{"compound": "monoclinic PS", "space_group": "#15", "system": "4 GPa", "method": "PET-MAD-S 1.6+D3(BJ) (machine-learned potential)", "volume [Å³/atom]": 19.4, "lab value": "PS (C2/c) at ambient pressure: volume = 23.57 Å³/atom (diffraction)"}
{"compound": "Sc2Te3", "space_group": "P21/m", "method": "DFT (r2SCAN)", "hole mass (harmonic mean over directions) [m_e]": 0.244}
{"compound": "cubic La2AgCu", "space_group": "#225", "method": "DFT (PBEsol)", "energy of formation [eV/atom]": -0.13}
{"compound": "monoclinic WMoGe4", "space_group": "#12", "method": "LDA (VWN)", "density of states within about 0.2 eV of the Fermi level [states/eV per atom]": 0.271}
{"compound": "rock-salt AgCl", "space_group": "Fm-3m", "system": "+1.6% uniaxial strain along [111], other dimensions held", "method": "DFT (r2SCAN)", "static permittivity": 11.7, "lab value": "unstrained AgCl (Fm-3m): static permittivity = 11.15 (295 K)"}
{"compound": "orthorhombic Ca2MnO3", "space_group": "#71", "method": "r2SCAN+rVV10", "net moment [μB/atom]": 0.00}
{"compound": "orthorhombic Al5As3Sb2", "space_group": "#44", "system": "+2% equibiaxial strain in (001)", "method": "DFT (r2SCAN)", "lattice constant a [Å]": 4.240, "lattice constant b [Å]": 21.26, "lattice constant c [Å]": 5.741, "density [g/cm³]": 3.871, "mean distance to the nearest neighbour [Å]": 2.514, "shortest distance from Al to its first shell of neighbours [Å]": 2.480}
{"compound": "orthorhombic VAu", "space_group": "#51", "system": "at the lattice parameters of VPt", "method": "hybrid DFT (HSE06)", "lowest optical phonon at the zone centre (negative if imaginary) [cm⁻¹]": 84.60}
{"compound": "trigonal CdZn5S4Te2", "space_group": "#156", "method": "SevenNet-0 (machine-learned potential)", "shear modulus (Hill average) [GPa]": 18.23, "Young's modulus (Hill average) [GPa]": 49.23, "elastic constant C11 [GPa]": 78.49, "elastic constant C12 [GPa]": 45.28, "elastic constant C13 [GPa]": 37.49, "elastic constant C33 [GPa]": 95.28}
{"compound": "orthorhombic Mg4STeSe2", "space_group": "#38", "method": "hybrid DFT (HSE06)", "volume [Å³/atom]": 27.1}
{"compound": "orthorhombic Ca3GeS4", "space_group": "#25", "method": "PET-OMat-S (machine-learned potential)", "lowest optical phonon at the zone centre (negative if imaginary) [cm⁻¹]": 66.60}
{"compound": "hexagonal TiPdGe", "space_group": "#189", "system": "+3.6% equibiaxial strain in (0001)", "method": "DFT (PBEsol)", "lowest optical phonon at the zone centre (negative if imaginary) [cm⁻¹]": 71.86}
{"compound": "hexagonal tantalum trialuminide", "space_group": "#194", "method": "hybrid DFT (HSE06)", "calculated band gap [eV]": 0.00, "lab value": "TaAl3 (I4/mmm): band gap = 0 eV (metallic, no gap)"}
{"compound": "tetragonal CaSnN2", "space_group": "#122", "method": "hybrid DFT (HSE06)", "density [g/cm³]": 4.897, "mean distance to the nearest neighbour [Å]": 2.148, "lattice constant a [Å]": 5.596, "lattice constant c [Å]": 8.093, "mean distance from the Ca site to its 4 nearest neighbours [Å]": 2.400}
{"compound": "rhombohedral Zn2Mg2SeTe3", "space_group": "#160", "method": "hybrid DFT (HSE06)", "lowest optical phonon at the zone centre (negative if imaginary) [cm⁻¹]": 32.54}
{"compound": "Ag10InSn", "space_group": "C2/m", "method": "DFT (PBEsol)", "bulk modulus [GPa]": 108}
{"compound": "tetragonal Pd3CuIn2", "space_group": "#123", "method": "MACE-MPA-0 (machine-learned potential)", "energy of formation [eV/atom]": -0.40}
{"compound": "orthorhombic CaLaSi2", "space_group": "#63", "method": "hybrid DFT (HSE06)", "energy of formation [eV/atom]": -0.67}
{"compound": "K3AuSe2", "space_group": "R-3c", "method": "MS2", "calculated band gap [eV]": 2.55}
{"compound": "monoclinic HfMoSn2S8", "space_group": "#12", "system": "-0.75% equibiaxial strain in (010)", "method": "hybrid DFT (HSE06)", "density of states within about 0.4 eV of the Fermi level [states/eV per atom]": 0.232, "energy relative to the unstrained cell [meV/atom]": 0.846, "mean in-plane stress, positive in tension [GPa]": -0.748}
{"compound": "rhombohedral Zn2STe", "space_group": "#160", "system": "+2% equibiaxial strain in (10-10)", "method": "PET-OMAD-S+D3(BJ) (machine-learned potential)", "energy relative to the unstrained cell [meV/atom]": 6.042, "mean in-plane stress, positive in tension [GPa]": 2.110}
{"compound": "Pd5Zn", "space_group": "Cmmm", "method": "DFT (r2SCAN)", "volume [Å³/atom]": 14.6}
{"compound": "hexagonal NaGeSb", "space_group": "#186", "method": "MACE-MPA-0 (machine-learned potential)", "lowest optical phonon at the zone centre (negative if imaginary) [cm⁻¹]": 30.66}
{"compound": "SrLa2S2F4", "space_group": "I4/mmm", "system": "-0.5% biaxial strain in the (001) plane", "method": "hybrid DFT (HSE06)", "lowest optical phonon at the zone centre (negative if imaginary) [cm⁻¹]": 73.01}
{"compound": "tetragonal ZrAuAg2", "space_group": "#139", "method": "HISS", "density of states within about 0.2 eV of the Fermi level [states/eV per atom]": 0.429, "mean Fermi velocity [10⁵ m/s]": 5.395}
{"compound": "trigonal KAsS2", "space_group": "#164", "method": "hybrid DFT (HSE06)", "energy of formation [eV/atom]": -0.49}
{"compound": "CsCl-type MgSc", "method": "BEEF-vdW", "density of states within about 0.4 eV of the Fermi level [states/eV per atom]": 1.133}
{"compound": "monoclinic In3Ga2Sb5", "space_group": "#8", "method": "r2SCAN+D3(BJ)-ATM", "remark": "doubtful: it includes the strain energy of another functional's geometry", "energy of formation [eV/atom]": -0.20}
{"compound": "rhombohedral Al6GaP3As4", "space_group": "#160", "method": "HISS+SOC", "calculated smallest direct gap [eV]": 2.757}
{"compound": "Ba4SrO5", "space_group": "I4/m", "method": "DFT (r2SCAN)", "lowest optical phonon at the zone centre (negative if imaginary) [cm⁻¹]": 71.57, "mean electronic relative permittivity": 3.830, "long-wavelength refractive index (mean over directions)": 1.957, "birefringence (extraordinary less ordinary index)": 0.004}
{"compound": "ZrMo2SiC4", "space_group": "P3m1", "system": "-1% biaxial strain in the (10-10) plane", "method": "PET-OMat-S (machine-learned potential)", "volume [Å³/atom]": 12.9}
{"compound": "Ta2RuAl", "space_group": "Immm", "method": "DFT (r2SCAN)", "phonon-limited resistivity at 300 K [μΩ cm]": 24.7}